PBE+D3(BJ) run on Ta3SeI7 (space group P63mc), P = 2 GPa finished: unit cell dimension a = 7.443 Å, unit-cell parameter c = 13.03 Å, calculated density = 8.022 g/cm³, average nearest-neighbor distance = 2.719 Å, shortest Ta–neighbor distance in the first coordination shell = 2.535 Å, longest Ta bond length in the first coordination shell = 2.974 Å
PBEsol run on Ga5P2As3 (space group R3m), +2.25% axial strain in the [11-20] direction finished: unit cell dimension a = 3.940 Å, unit-cell parameter c = 48.08 Å, calculated density = 4.827 g/cm³, average nearest-neighbor distance = 2.392 Å, shortest Ga–neighbor distance in the first coordination shell = 2.357 Å, longest Ga bond length in the first coordination shell = 2.451 Å
PBEsol run on NiPtSi2 (space group Pmn21), -1% axial strain in the [010] direction finished: unit cell dimension a = 3.497 Å, lattice parameter b = 5.306 Å, unit-cell parameter c = 5.782 Å, calculated density = 9.595 g/cm³, average nearest-neighbor distance = 2.344 Å, shortest Pt–neighbor distance in the first coordination shell = 2.339 Å
PBEsol run on Cd4SSe2Te (space group Pmm2), -2% uniaxial strain along [010] finished: unit cell dimension a = 4.341 Å, lattice parameter b = 4.257 Å, unit-cell parameter c = 12.36 Å, calculated density = 5.577 g/cm³, average nearest-neighbor distance = 2.622 Å, shortest Se–neighbor distance in the first coordination shell = 2.632 Å
PBE run on NiCo3Si8 (space group Pmmm) finished: unit cell dimension a = 3.792 Å, lattice parameter b = 5.371 Å, unit-cell parameter c = 7.596 Å, calculated density = 4.939 g/cm³, average nearest-neighbor distance = 2.312 Å, shortest Ni–neighbor distance in the first coordination shell = 2.333 Å
PBE run on PbZnSSe (space group Pmm2) finished: unit cell dimension a = 4.140 Å, lattice parameter b = 5.560 Å, unit-cell parameter c = 4.624 Å, calculated density = 5.985 g/cm³, average nearest-neighbor distance = 2.595 Å
rev-vdW-DF2 run on Mo4Se3Te5 (space group Pm) finished: unit cell dimension a = 5.967 Å, lattice parameter b = 3.447 Å, unit-cell parameter c = 13.70 Å, calculated density = 7.418 g/cm³, average nearest-neighbor distance = 2.624 Å, interaxial angle β in the conventional cell = 90.03 degrees
PBE run on Ag2Cu3NiSn2 (space group Pm), +1.5% biaxial strain in the (100) plane finished: unit cell dimension a = 4.766 Å, lattice parameter b = 4.533 Å, unit-cell parameter c = 5.970 Å, calculated density = 9.044 g/cm³, average nearest-neighbor distance = 2.688 Å, shortest Sn–neighbor distance in the first coordination shell = 2.650 Å
PBEsol run on Ni3FeLi2O8 (space group R-3m), +1.5% axial strain in the [0001] direction (remark: doubtful) finished: unit cell dimension a = 5.641 Å, unit-cell parameter c = 13.99 Å, calculated density = 4.832 g/cm³, average nearest-neighbor distance = 1.898 Å, shortest Li–neighbor distance in the first coordination shell = 1.934 Å, longest Li bond length in the first coordination shell = 1.945 Å
PBE run on orthorhombic PtGe finished: unit cell dimension a = 5.832 Å, lattice parameter b = 3.753 Å, unit-cell parameter c = 6.164 Å, calculated density = 13.18 g/cm³, average nearest-neighbor distance = 2.512 Å [experiment: a = 5.75, b = 3.72, c = 6.11 Å (powder, X-ray diffraction, on the paper's own axes)]
PBEsol run on Ge7Si5 (space group C2) finished: unit cell dimension a = 12.44 Å, lattice parameter b = 5.561 Å, unit-cell parameter c = 7.866 Å, calculated density = 4.174 g/cm³, average nearest-neighbor distance = 2.386 Å, interaxial angle β in the conventional cell = 108.4 degrees
PBE run on Ba2ZrTiSe6 (space group Pmm2) finished: unit cell dimension a = 5.185 Å, lattice parameter b = 10.25 Å, unit-cell parameter c = 5.280 Å, calculated density = 5.250 g/cm³, average nearest-neighbor distance = 2.732 Å
r2SCAN+D3(BJ) run on NbWS4 (space group Cm), -1.5% uniaxial strain along [010] finished: unit cell dimension a = 12.24 Å, lattice parameter b = 3.206 Å, unit-cell parameter c = 5.672 Å, calculated density = 6.122 g/cm³, average nearest-neighbor distance = 2.415 Å, shortest S–neighbor distance in the first coordination shell = 2.409 Å
r²SCAN run on FeAs2S4 (space group Pnma), P = 3 GPa (remark: doubtful) finished: unit cell dimension a = 10.68 Å, lattice parameter b = 3.444 Å, unit-cell parameter c = 13.39 Å, calculated density = 4.502 g/cm³, average nearest-neighbor distance = 2.257 Å, average first-shell bond length around the As site = 2.705 Å
rev-vdW-DF2 run on SnMnCl6 (space group R3) finished: unit cell dimension a = 6.322 Å, unit-cell parameter c = 17.51 Å, calculated density = 3.175 g/cm³, average nearest-neighbor distance = 2.480 Å, shortest Cl–neighbor distance in the first coordination shell = 2.474 Å, longest Cl bond length in the first coordination shell = 2.520 Å
PBEsol run on CoIrMn2 (space group C2/m), under biaxial strain of +3% in the (001) plane (remark: not the ground state) finished: unit cell dimension a = 8.560 Å, lattice parameter b = 2.637 Å, unit-cell parameter c = 4.243 Å, calculated density = 12.79 g/cm³, average nearest-neighbor distance = 2.455 Å, shortest Mn–neighbor distance in the first coordination shell = 2.411 Å